chalcopyrite CuAlS2 (I-42d) was studied in HSE06 hybrid DFT, where its volume equals 18.5 Å³/atom. Measurements on it find a volume of 18.57 Å³/atom (diffraction).
tetragonal NaK2F3 (I4/mmm) was studied in r2SCAN meta-GGA, where its density equals 2.596 g/cm³, its mean distance to the nearest neighbour equals 2.427 Å, its lattice constant a equals 3.650 Å, its lattice constant c equals 15.19 Å and its mean distance from the F site to its 6 nearest neighbours equals 2.567 Å.
Within DFT (PBEsol), trigonal Ge5Si (P3m1) (+1.6% strain along [0001], no Poisson relaxation) is found to have an energy relative to the unstrained cell of 2.742 meV/atom and a uniaxial stress, positive in tension of 2.442 GPa.
cubic LaSn2 (Fd-3m) (lattice fixed to that of LaIn2) was studied in DFT (PBEsol), where its electron-phonon coupling constant λ equals 1.225 and its electrons' mean free path at 300 K equals 2.348 nm.
Within DFT (PBEsol), trigonal SnGeSi (P-3m1) (shear strain of +1.8% between the [11-20] and [1-100] directions) is found to have a lowest optical phonon at the zone centre (negative if imaginary) of 39.12 cm⁻¹.
FeCo4 (R-3m) was studied in HSE06 hybrid DFT, where its net moment equals 2.22 μB/atom. In experiments on Fe0.2Co0.8 (alloy), the saturation moment per atom is 1.95 μB.
Within HSE06 hybrid DFT, cubic NiLi7 (Fm-3m) (remark: doubtful: it includes the strain energy of another functional's geometry) is found to have an energy of formation of 0.10 eV/atom.
Within HSE06 hybrid DFT, rhombohedral Be2CdZn2S5 (R3m) (external pressure of 4 GPa) is found to have a calculated band gap of 3.31 eV.
Within HSE12s, hexagonal MoPd3 (P63/mmc) is found to have a volume of 14.6 Å³/atom.
Within DFT (PBEsol), Tl2HSeBr (P21/m) (+2.4% biaxial strain in the (001) plane) is found to have an energy relative to the unstrained cell of 1.904 meV/atom and a mean in-plane stress, positive in tension of 0.462 GPa.
Within PET-OMAD-S (machine-learned potential), tetragonal ordered PbS0.5Se0.25Te0.25 (I-4m2) (external pressure of 0.5 GPa) is found to have a volume of 28.3 Å³/atom.
orthorhombic ZrMo2O8 (under uniaxial strain of +2% in the [001] direction) was studied in r2SCAN meta-GGA, where its lowest optical phonon at the zone centre (negative if imaginary) equals 33.32 cm⁻¹, its mean electronic relative permittivity equals 3.443 and its long-wavelength refractive index (mean over directions) equals 1.855.
Within HSE06 hybrid DFT, tetragonal IrCu2Ga (P4/mmm) is found to have an elastic Debye temperature of 358.6 K.
GaAl3 (C2/m) was studied in r2SCAN meta-GGA, where its density equals 3.869 g/cm³, its mean distance to the nearest neighbour equals 2.807 Å, its lattice constant b equals 2.896 Å, its lattice constant c equals 4.815 Å, its β of the conventional cell equals 100.9 ° and its mean distance from the Ga site to its 12 nearest neighbours equals 2.841 Å.
Within HSE06 hybrid DFT, orthorhombic MgZn2SeTe2 (Imm2) is found to have a calculated smallest direct gap of 2.538 eV.
Sr2HgO2Cl2 (C2/m) was studied in LAK (remark: doubtful: it includes the strain energy of another functional's geometry), where its energy of formation equals -2.31 eV/atom.
TlSe-type In0.5Ga0.5Te (external pressure of 4 GPa) was studied in HISS+SOC, where its calculated band gap equals 0.00 eV.
ZnHgBi2As2 (Pm) was studied in DFT (PBEsol) (remark: without LO-TO splitting), where its top optical phonon equals 160 cm-1.
Within SevenNet-l3i5 (machine-learned potential), tetragonal PbSr3S4 (P4/mmm) is found to have a volume of 27.7 Å³/atom.
orthorhombic AgAuCuNbTe4 (P222) was studied in HSE06 hybrid DFT, where its mean electron mass equals 0.86 m_e.
rhombohedral BeZn3Te4 (R3m) was studied in HSE06 hybrid DFT, where its calculated band gap equals 2.55 eV.
rhombohedral ordered CdSe0.6Te0.4 (R3m) (under uniaxial strain of +0.75% in the [0001] direction) was studied in DFT (PBEsol), where its volume equals 30.5 Å³/atom.
Within PET-OMat-S (machine-learned potential), trigonal Ba2PbS3 (P-3m1) is found to have an energy of formation of -1.56 eV/atom.
InTaO4 (Cmmm) was studied in DFT (PBEsol), where its energy of formation equals -2.37 eV/atom.